First-principles data

Task: estimate the r2SCAN result for EuNi4Sb2 (P42/mnm).
Answer: volume per atom 16.7 Å³ per atom

Q: What does HSE06 give for Al5Ga2P6As (R3m, rhombohedral) (under an applied pressure of 2 GPa)?
A: The length of lattice vector a is 3.858 Å, the lattice parameter c is 66.15 Å, the calculated density is 3.126 g/cm³, the nearest-neighbor distance averaged over all atoms is 2.355 Å, the shortest bond length from As to its first coordination sphere is 2.392 Å and the maximum first-shell As–neighbour separation r_max is 2.432 Å.

Q: What does PBEsol give for TaAg8 (I4/mmm) (at 4 GPa)?
A: The D(E) averaged from about 0.2 eV below to about 0.2 eV above E_F is 0.388 states/eV per atom.

Q: What does PBEsol give for CsPrCdSe3 (Cmcm) (-3% biaxial strain in the (001) plane)?
A: The volume per atom is 30.3 Å³ per atom.
In the lab, unstrained CsPrCdSe3 (Cmcm) shows a volume of 32.43 Å³/atom (153 K, diffraction).

Q: What does HSE06 give for TiCoAgAl (I-4m2, tetragonal)?
A: The D(E) averaged from about 0.2 eV below to about 0.2 eV above E_F is 0.612 states/eV per atom and the average electron speed at the Fermi level is 3.317 10⁵ m/s.

Task: estimate the PBEsol result for YAuZn4 (F-43m, cubic) (in the unit cell of YRhZn4).
Answer: D(E) averaged from about 0.2 eV below to about 0.2 eV above E_F 0.581 states/eV per atom

Q: What does SCAN+rVV10 give for Mg2Al2Se5 (P-3m1) (at 1 GPa)?
A: The effective mass of electrons is 0.20 m0.

Q: What does HSE06 give for Pd2AuTe6 (P-31m, trigonal) (P-31m-type order, 33% pairs of dissimilar atoms) (remark: doubtful: it includes the strain energy of another functional's geometry)?
A: The E_f is -0.26 eV per atom.

Task: estimate the PBEsol+SOC result for Ni3Ti-type HfPd3.
Answer: D(E) averaged from about 0.4 eV below to about 0.4 eV above E_F 0.153 states/eV per atom

Q: What does SOGGA11 give for C4H2N10O7 (Pc, monoclinic) (under an applied pressure of 6 GPa) (remark: doubtful)?
A: The effective mass of electrons is 4.71 m0.

Q: What does PBEsol give for Ag3BiO4 (Aem2, orthorhombic)?
A: The calculated density is 8.668 g/cm³, the nearest-neighbor distance averaged over all atoms is 2.122 Å, the length of lattice vector a is 6.961 Å, the cell length b is 8.853 Å and the lattice parameter c is 7.418 Å.

Task: estimate the rev-vdW-DF2 result for CdSnMg2O4 (Pmm2, orthorhombic).
Answer: onset of the high-absorption region (α ≥ 10/μm) 1.614 eV, reflectivity at 589 nm 24.84 %, refractive index at a wavelength of 589 nm 2.419, extinction coefficient at 589 nm 1.088, refractive index at a wavelength of 193 nm 1.691 and extinction coefficient at 193 nm 1.034